DFT results

We ran PET-OMAD-S+D3(BJ) (machine-learned potential) on CsRbPbCd2Se4 (Cm) and found that its mean atomic volume is 29.2 Å3/atom. We ran GGA-PBEsol on LaLuW3O12 (Cc) and found that its mean atomic volume is 13.9 Å3/atom. When Cd2Hg8SSe3Te6 (Pm) is calculated with GGA-PBEsol, the mean atomic volume is 31.9 Å3/atom. When Ga4AsP2Bi (P-42m) is calculated with PBEsol+D3, the mean atomic volume is 23.2 Å3/atom. We ran r²SCAN on Al2FeTa6 (P-62m) and found that its mean atomic volume is 16.7 Å3/atom. We ran GGA-PBEsol on NbSnZr (I4/mmm) and found that its mean atomic volume is 20.6 Å3/atom. When ZrNbAlC (P-3m1) is calculated with r2SCAN+rVV10+SOC, the mean atomic volume is 15.8 Å3/atom. When AlBi4InSe8 (P2/m) is calculated with GGA-PBEsol, the mean atomic volume is 25.9 Å3/atom. We ran GGA-PBEsol on Ca4PdIn (C2/c) and found that its mean atomic volume is 29.3 Å3/atom. When tricopper germanide (I4/mmm) is calculated with r²SCAN, the mean atomic volume is 12.4 Å3/atom. We ran PET-OMat-S (machine-learned potential) on PSb5Y6 (C2/m) and found that its mean atomic volume is 28.6 Å3/atom. When Ag2Au2BaMg6 (Amm2) is calculated with PET-OMAD-S (machine-learned potential), the mean atomic volume is 21.7 Å3/atom. We ran HSE06+D3(BJ) on Ta3Te5Se (Cm) and found that its mean atomic volume is 23.4 Å3/atom. When AlAs2Ga2P (C2/m) is calculated with HSE, the mean atomic volume is 18.0 Å3/atom. We ran GGA-PBEsol on aluminum(III) oxide (Cmc21) and found that its mean atomic volume is 13.3 Å3/atom. Measurements on Al2O3 (R-3c) find a volume of 8.48 Å³/atom (diffraction). When HfN6Ti4Zr (Cm) is calculated with r²SCAN, the mean atomic volume is 10.4 Å3/atom. When Pd3Ni5 (Cmmm) is calculated with GGA-PBEsol, the mean atomic volume is 12.1 Å3/atom. When Al3As4GaIn2N2 (Cm) is calculated with r²SCAN, the mean atomic volume is 19.9 Å3/atom. When As4GaIn5N2 (Cm) is calculated with GGA-PBEsol, the mean atomic volume is 22.5 Å3/atom. We ran rVV10 on Sn2Se3 (R-3m) and found that its mean atomic volume is 27.1 Å3/atom. We ran MACE-MPA-0 (machine-learned potential) on CoFe2MnNi2Pd2Pt4 (Pm) and found that its mean atomic volume is 13.9 Å3/atom. We ran r²SCAN on Br2ClHRb4 (P2/m) and found that its mean atomic volume is 37.1 Å3/atom. When AlC2SiTi4 (P-6m2) is calculated with r²SCAN, the mean atomic volume is 13.4 Å3/atom. We ran r²SCAN on W2Co3Ni3 (R32) and found that its mean atomic volume is 11.7 Å3/atom.